tetragonal In2AsSb (space group P-4m2, #115)
functional: PBE+D3
formation energy per atom: -0.17 eV atom⁻¹

Lu2Fe2CoSi5 (space group Ibam)
functional: GGA-PBE
volume per atom: 14.4 Å³/atom

tetragonal ScZnAlC2 (space group P-4m2, #115)
functional: GGA-PBEsol
formation energy per atom: 0.34 eV atom⁻¹

orthorhombic Cr2HfZrN4 (space group Cmmm, #65)
functional: SevenNet-l3i5 (machine-learned potential)
volume per atom: 10.8 Å³/atom

YScGaN3 (space group P3m1), on the lattice of YScInN3
functional: HSE03
theoretical bandgap: 1.76 eV

Fe5Co2Pd2Ni (space group Amm2), -2% uniaxial strain along [100]
functional: GGA-PBEsol
volume per atom: 11.8 Å³/atom

K2PbSnI6 (space group P4/mmm)
functional: PET-OMat-S (machine-learned potential)
formation energy per atom: -0.99 eV atom⁻¹

monoclinic TaNb3As2Sb2 (space group Cm, #8)
functional: GGA-PBEsol
ρ_calc: 9.373 g/cm^3
average nearest-neighbor distance ⟨dNN⟩: 2.641 Å
lattice parameter along the a axis: 12.32 Å
lattice constant b: 3.541 Å
c lattice constant: 7.227 Å
conventional unit cell angle β: 106.5 deg

tetragonal AgSe3 (space group P4/mmm, #123)
functional: GGA-PBE
volume per atom: 23.9 Å³/atom

triclinic SrMn2Si2O8 (space group P1, #1)
functional: PBE+U
formation energy per atom: -2.80 eV atom⁻¹

orthorhombic lanthanum cobaltite (LaCoO3) (space group Imma, #74), no spin
functional: rSCAN
remark: doubtful: it includes the strain energy of another functional's geometry
relative energy (reference: run with ferromagnetic initial moments): -139.8 meV per Co atom

Pb3HfTi2O9 (space group Cmmm), at 4 GPa
functional: BLYP
volume per atom: 13.3 Å³/atom

monoclinic strontium gallium tantalate (Sr2GaTaO6) (space group C2/m, #12)
functional: GGA-PBEsol
remark: doubtful: it includes the strain energy of another functional's geometry
formation energy per atom: -2.84 eV atom⁻¹

rhombohedral Pb2SSe (space group R-3m, #166), -1% uniaxial strain along [1-100]
functional: HSE
theoretical Eg (direct): 0.940 eV
experimental value: unstrained PbS0.5Se0.5 (alloy, Fm-3m): band gap = 0.33 eV (300 K)

orthorhombic Zr2MoRu3Si3 (space group Amm2, #38), -0.75% biaxial strain in the (001) plane
functional: PET-OMAD-S (machine-learned potential)
strain energy: 2.020 meV per atom
mean in-plane stress σ∥ (positive = tensile): -2.814 GPa

rhombohedral SrTi3O6 (space group R32, #155)
functional: GGA-PBE
theoretical bandgap: 0.00 eV

orthorhombic CuTlF4 (space group Cmmm, #65), at 1 GPa
functional: GGA-PBEsol
lattice parameter along the a axis: 7.052 Å
lattice constant b: 7.165 Å
c lattice constant: 3.357 Å
ρ_calc: 6.734 g/cm^3
average nearest-neighbor distance ⟨dNN⟩: 2.075 Å
average Tl-site bond length (6 nearest neighbors): 2.289 Å

Y2ScAlN4 (space group R3m), R3m order with 20% unlike pairs
functional: PET-OMat-S+D3(BJ) (machine-learned potential)
volume per atom: 12.0 Å³/atom

hexagonal In2SbBr (space group P-6m2, #187)
functional: DFT-LDA
DOS within ~0.2 eV of EF: 0.430 states/eV per atom

orthorhombic CdZnSeTe (space group Pmm2, #25), -2.4% biaxial strain in the (100) plane
functional: GGA-PBE
volume per atom: 28.8 Å³/atom

hexagonal TaNbC2 (space group P-6m2, #187)
functional: optB88-vdW
formation energy per atom: -0.32 eV atom⁻¹

orthorhombic SrV3O7 (space group Pmmn, #59)
functional: PBE+U
lattice parameter along the a axis: 5.379 Å
lattice constant b: 10.60 Å
c lattice constant: 5.655 Å
experimental value: a = 5.293, b = 10.537, c = 5.289 Å (200 K, diffraction, on the paper's own axes)

orthorhombic Tl6VNbO8 (space group Amm2, #38), +1.6% biaxial strain in the (001) plane
functional: GGA-PBE
strain energy: 0.779 meV per atom
mean in-plane stress σ∥ (positive = tensile): 0.479 GPa

Hf2Mo2CN (space group Cmmm), +3% biaxial strain in the (010) plane, other dimensions held
functional: GGA-PBE
DOS within ~0.2 eV of EF: 0.661 states/eV per atom

trigonal InBNSb (space group P3m1, #156)
functional: DFT-LDA
bulk modulus K: 103 GPa

rhombohedral lithium antimonate (LiSbO3) (space group R-3, #148)
functional: GGA-PBEsol
electron band mass: 0.43 m0

WMo3N4 (space group Fmm2), +0.8% uniaxial strain along [010]
functional: PET-MAD-S 1.6 (machine-learned potential)
volume per atom: 10.1 Å³/atom

monoclinic SnGeSb8S14 (space group P2/m, #10)
functional: rev-vdW-DF2
volume per atom: 23.9 Å³/atom

tetragonal Mo2ZrCN2 (space group I4/mmm, #139)
functional: PET-OMat-S (machine-learned potential)
volume per atom: 11.0 Å³/atom

MoSeTe, sheet
functional: GGA-PBE
remark: doubtful
VBM depth below vacuum: 4.14 eV

cubic nickel disilicide (NiSi2) (space group Fm-3m, #225), +3% uniaxial strain along [001], other dimensions held
functional: GFN1-xTB (tight binding)
lowest ω_opt(Γ) (< 0 if imaginary): 133.5 1/cm

hexagonal Nb3TiN4 (space group P-6m2, #187)
functional: RPBE
remark: doubtful: it includes the strain energy of another functional's geometry
formation energy per atom: -1.24 eV atom⁻¹